DFT results

Cd₅ZnS₅Se [Cm] by PBEsol -> mean atomic volume 24.3 Å3/atom
cubic germanium telluride [Fm-3m], at 8 GPa by PBEsol -> mean atomic volume 23.0 Å3/atom [observed: GeTe (Fm-3m) at ambient pressure: volume = 27.27 Å³/atom (diffraction)]
Sc₄Ag₂AuAl [R-3m] by HSE06 -> mean atomic volume 19.9 Å3/atom
TaNbPd₄ [Cmmm], +1% biaxial strain in the (001) plane by r2SCAN -> mean atomic volume 16.0 Å3/atom
CmS₂ [Fm-3m] by PBEsol -> mean atomic volume 22.0 Å3/atom
KBiZr₂O₆ [R3] by PET-MAD-S 1.6 (machine-learned potential) -> mean atomic volume 14.3 Å3/atom
open-framework silicon (Si24) by GFN1-xTB (tight binding) -> mean atomic volume 23.7 Å3/atom [observed: Si (Fd-3m): volume = 20.02 Å³/atom (298 K, diffraction)]
CaMg₂AsSb [P3m1] by r2SCANh -> mean atomic volume 25.8 Å3/atom
NaCl-type gallium telluride, +1.5% uniaxial strain along [001] by vdW-DF-cx -> mean atomic volume 25.9 Å3/atom [observed: unstrained GaTe (C2/m): volume = 29.94 Å³/atom (diffraction)]
SO₂Cl₂ (sulfuryl chloride) [Fdd2], at 1 GPa by HSE06+D3 -> mean atomic volume 20.3 Å3/atom
C₁₀H₆I₆N₂O₂ [P-1] by rVV10 -> mean atomic volume 17.9 Å3/atom
Pt₃Co₄Ni [Pm] by PBEsol -> mean atomic volume 12.4 Å3/atom
AgIn₃As₂Te₂ [P-4m2] by r2SCAN -> mean atomic volume 31.2 Å3/atom
HfTi3Se8 [C2/m] by MACE-MPA-0 (machine-learned potential) -> mean atomic volume 22.9 Å3/atom
Sc3CoAg2 [P4/mmm] by PBEsol -> mean atomic volume 17.7 Å3/atom
CrMnCo₄Al₂ [P4/mmm] by HSE06 (remark: doubtful: the cell isn't fully relaxed) -> mean atomic volume 12.0 Å3/atom